Computed values

tetragonal Co4Si in I4/m, parallel spins; DFT (PBEsol); cell parameter a: 5.429 Å; lattice parameter c: 3.479 Å; density: 8.544 g/cc; mean distance to the closest neighbouring atom: 2.406 Å
monoclinic AsS in C2/c, under 3 GPa pressure; r²SCAN+D3(BJ); cell parameter a: 9.512 Å; cell parameter along the b axis: 8.749 Å; lattice parameter c: 8.609 Å; density: 4.081 g/cc; mean distance to the closest neighbouring atom: 2.228 Å; vs measured: AsS (beta (high-temperature polymorph), monoclinic C2/c): a = 9.962, b = 9.313, c = 8.871 Å (single crystal, single-crystal X-ray diffraction, on the paper's own axes); AsS (realgar, P21/c) at ambient pressure: density = 3.48 g/cm³